First-principles data

yttrium orthoaluminate (P3m1) by DFT (PBEsol) -> bulk modulus 100 GPa [experimental value: YAlO3 (Pnma): bulk modulus 192 GPa]
Hg3ZnS2Se2 (P3m1) by Stillinger-Weber (force field) -> bulk modulus 65 GPa
MgBe2As2 (magnesium beryllium arsenide) (P-3m1), at the lattice parameters of MgBe2P2 by CHGNet 0.3.0 (machine-learned potential) -> bulk modulus 95 GPa
NaLaZr2O6 (P4/mmm) by SevenNet-0 (machine-learned potential) -> bulk modulus 162 GPa
NaLiAl2O4 (sodium lithium aluminum oxide) (C2/m) by DFT (PBEsol) -> bulk modulus 143 GPa
dicobalt phosphide (Fm-3m) by DFT (PBEsol) -> bulk modulus 248 GPa
CuHfTiAs3 (copper hafnium titanium arsenide) (Pmm2) by PET-OMat-S (machine-learned potential) -> bulk modulus 109 GPa
intermetallic TiTaRuCo5 (Pmm2) by MACE-MPA-0 (machine-learned potential) -> bulk modulus 213 GPa
SnSe (P63/mmc) by rev-vdW-DF2 -> bulk modulus 46 GPa [experimental value: SnSe (GeS-type orthorhombic (Phase I), Pnma): bulk modulus 39.8 GPa (powder, 300 K, EOS fit to synchrotron XRD P-V data)]
CSi3 (Cmcm) by DFT (PBEsol) -> bulk modulus 121 GPa
B2NP (P3m1) by MACE-MPA-0 (machine-learned potential) -> bulk modulus 187 GPa
intermetallic Fe3Sn (Fm-3m) by DFT (PBEsol) -> bulk modulus 172 GPa
zinc-blende gallium nitride (F-43m) by DFT (PBEsol) -> bulk modulus 188 GPa [experimental value: GaN (wurtzite, P63mc): bulk modulus 195 GPa]
AgCuIn2Se4 (silver copper indium selenide) (Aem2) by PET-OMat-S (machine-learned potential) -> bulk modulus 47 GPa
fcc aluminum by r2SCAN meta-GGA -> bulk modulus 93 GPa [experimental value: bulk modulus 72.2 GPa (fcc, 298 K)]
silicon carbide (C2/m) by DFT (PBEsol) -> bulk modulus 199 GPa [experimental value: SiC (β, F-43m): bulk modulus 220 GPa]
GaInAsBi (P3m1) by PBE+D3 -> bulk modulus 46 GPa
MgCd2ZnS4 (magnesium cadmium zinc sulfide) (P3m1) by PET-OMat-S (machine-learned potential) -> bulk modulus 56 GPa
lonsdaleite (carbon) by DFT (PBEsol) -> bulk modulus 454 GPa [experimental value: C (diamond, Fd-3m): bulk modulus 442 GPa (ultrasonic measurement)]
zinc-blende gallium phosphide (F-43m) by DFT (PBE) -> bulk modulus 77 GPa [experimental value: bulk modulus 88.7 GPa (zincblende)]
ordered InP0.8As0.2 (I-4) by PBE+D3 -> bulk modulus 61 GPa
Sc2InGaSe6 (scandium indium gallium selenide) (R3) by DFT (PBEsol) -> bulk modulus 69 GPa
zinc-blende indium nitride by PBE+D3(BJ) -> bulk modulus 128 GPa [experimental value: InN (wurtzite, P63mc): bulk modulus 139 GPa (X-ray)]
LuFe2B2C (I4/mmm) by PET-OMat-S (machine-learned potential) -> bulk modulus 176 GPa
CaCdI4 (calcium cadmium iodide) (C2/m) by PET-OMat-S+D3(BJ) (machine-learned potential) -> bulk modulus 14 GPa
intermetallic Mn3Fe3Sn2 (P-6m2) by MACE-MPA-0 (machine-learned potential) -> bulk modulus 73 GPa
RbSnBr2I (P4/mmm) by PET-OMAD-S (machine-learned potential) -> bulk modulus 18 GPa
HfTaGe2 (hafnium tantalum germanide) (P4/mmm) by DFT-LDA -> bulk modulus 154 GPa
Li2TaNbO6 (Amm2) by SevenNet-0 (machine-learned potential) -> bulk modulus 64 GPa
omeiite (OsAs2) (Pnnm) by PET-MAD-S 1.6 (machine-learned potential) -> bulk modulus 162 GPa
VWTi2O8 (vanadium tungsten titanium oxide) (Pmmm) by SevenNet-l3i5 (machine-learned potential) (remark: doubtful: it relaxed to a cell whose proportions differ from the given one's by over 8%) -> bulk modulus 222 GPa
intermetallic Fe9PtPdNi (Amm2) by EAM (force field) -> bulk modulus 137 GPa